Simulation summary

Within r2SCAN0, KTP-type thallium titanyl phosphate is found to have a high-frequency dielectric constant of 3.78. orthorhombic indium(I) bromide in Cmcm (lattice parameters and atomic positions from r2SCAN+rVV10) was studied in HSE06 (remark: on the structure from r²SCAN+rVV10), where its high-frequency dielectric constant equals 7.14. Experimentally, it has an electronic permittivity of 6.5. Within PBE+D3, Ba3MgSb2O9 in P63/mmc is found to have a high-frequency dielectric constant of 4.01. Within r²SCAN, orthorhombic sodium ditungstate in Cmce (r2SCAN-D4 optimized structure) is found to have a high-frequency dielectric constant of 3.12. HgSb4S8 in C2/c was studied in r2SCAN+D3, where its high-frequency dielectric constant equals 10.2. As measured, HgSb4S8 (C2/c) has an electronic permittivity of 7 (livingstonite, 295 K). orthorhombic copper germanate (using the r²SCAN-relaxed structure) was studied in HSE06 (remark: on the structure from r²SCAN), where its high-frequency dielectric constant equals 3.38. Experiment gives it an electronic permittivity of 3 (along y, axis labelled y in source). monoclinic barium pentatitanate in P2₁/c was studied in HSE06+D3, where its high-frequency dielectric constant equals 4.93. perovskite potassium zinc fluoride in Pm3̄m was studied in BLYP, where its high-frequency dielectric constant equals 2.35. As measured, KZnF3 (Pm-3m) has an electronic permittivity of 2.17 (single crystal, infrared reflectivity at room temperature). Within HSE06, wurtzite indium nitride in P6₃mc is found to have a high-frequency dielectric constant of 7.20. Measurements on it find an electronic permittivity of 8.4. Within HSE06+D3, B4C in Cm is found to have a high-frequency dielectric constant of 6.50. CuN3 in I41/a was studied in PBE, where its high-frequency dielectric constant equals 3.69. Within PBEsol, fergusonite lanthanum niobate in C2/c is found to have a high-frequency dielectric constant of 4.92. Within revPBE+D3, monoclinic Sr₂InNbO₆ in P2₁/c is found to have a high-frequency dielectric constant of 4.69. Within r2SCAN+rVV10 with independent particles and HSE06's gap, rock-salt PbSe in Fm-3m (on the r2SCAN+rVV10 structure) is found to have a high-frequency dielectric constant of 16.8. Experiment gives PbSe (Fm-3m) an electronic permittivity of 25.2 (298 K). ceria (CeO₂) in Fm3̄m (using the r²SCAN-relaxed structure) was studied in r2SCAN with independent particles and r2SCAN's gap, where its high-frequency dielectric constant equals 6.96. In experiments on it, the electronic permittivity is 5.31 (single crystal, transmissivity and reflectivity). zinc-blende ZnTe (lattice parameters and atomic positions from r2SCAN+rVV10) was studied in r²SCAN, where its high-frequency dielectric constant equals 7.83. As measured, ZnTe (F-43m) has an electronic permittivity of 7.28.